RbCu₂TaTe₄ [Ama2, #40] by r2SCAN+rVV10 (remark: another defect is cheaper) => energy of the cheapest swap of two unlike atoms 2.34 eV
Ag₄Hg₃Sn₂Se₉ [P1, #1] by r2SCAN => volume 27.9 Å³/atom
4H-Ge [P63/mmc], Cr on Ge's site by the study of a defect in HSE06 (with r2SCAN's lattice and size correction) => defect's acceptor level by HSE06, above the valence-band top 0.28 eV, defect's deepest level by HSE06, from the nearer band edge 0.28 eV
Ta3NbCo2 [Fmm2] by r2SCAN => bulk modulus 230 GPa
Pt₂Al₃(01-11) slab [P-3m1, #164] by r2SCAN => adsorption energy of whole H2S in r2SCAN -0.50 eV
HfZrN [P3m1], (10-11) surface by r2SCAN (remark: on the HfN side of (10−11), next to Hf and Zr) => energy of H2O's fragments side by side in r2SCAN -4.16 eV
La₅N₄F(011) slab [Immm, #71] by r2SCAN => work function 1.99 eV
ZnSnBiAs(11-20) slab [R3m, #160] by r2SCAN+rVV10 => work function 4.43 eV
Mn2Co3Al [P-3m1] by r2SCAN => density 7.64 g/cm³, energy above competing phases 37 meV/atom, cohesive energy 4.29 eV/atom, states at Fermi level 0.81 per eV per atom
TiV₂C₂ [Immm, #71] by r2SCAN => net magnetic moment 0.00 μB/atom
Ni₃TeSe [P2₁/m, #11] by r2SCAN+rVV10 => volume 15.7 Å³/atom
Sc₅Si₃ [P6₃/mcm, #193] by r2SCAN => volume 19.6 Å³/atom
Pt₃CuAs₈ [R-3, #148] by r2SCAN+rVV10 => formation energy -0.40 eV/atom
BiSe₂ (bismuth diselenide) [C2/m, #12] by r2SCAN+D4 => bulk modulus 29 GPa
Ga2Al3O8 [C2/m] by r2SCAN => largest atomic moment 0.17 μB, magnetisation 0.09 T, size of the spin polarisation at Fermi level 100 %, lead of parallel spins over the best other order 5 meV per magnetic atom
Co₅Ir₂(112) slab [C2/m, #12] by r2SCAN => surface energy 2.20 J/m2
Ga₂AsSe [P4/mmm, #123] by r2SCAN => density 6.25 g/cm³, energy above competing phases 313 meV/atom, cohesive energy 3.03 eV/atom, states at Fermi level 0.22 per eV per atom
CaCTeO₅ [Pbca, #61] by r2SCAN+rVV10 => density 4.30 g/cm³, energy above competing phases -15 meV/atom, cohesive energy 5.32 eV/atom; vs measured: density = 4.171 g/cm³ (mroseite, X-ray density)
Cd5Te4Se [P3m1] by the study of doping limits (r2SCAN+rVV10, against HSE06's band edges) => n-type doping limit below the conduction-band bottom -0.549 eV, p-type doping limit above the valence-band top -0.41 eV
BaRuTeO₆ [P312, #149] by r2SCAN => theoretical least direct gap 0.69 eV, theoretical band gap with spin-orbit coupling 0.62 eV
cristobalite-like germanium diselenide [I-42d, #122] by r2SCAN+rVV10 => formation energy -0.30 eV/atom; vs measured: GeSe2 (P21/c): formation enthalpy = -102 kJ/mol (by combustion calorimetry in fluorine)
BaPdGa [P2₁3, #198] by r2SCAN => shear modulus 9 GPa, Young's modulus 26 GPa
Ca₃InN₃ [P6₃/m, #176] by HSE06 => theoretical band gap 1.45 eV
Cs₂Sn₂ICl₅ [Amm2, #38] by r2SCAN+rVV10 => formation energy -1.58 eV/atom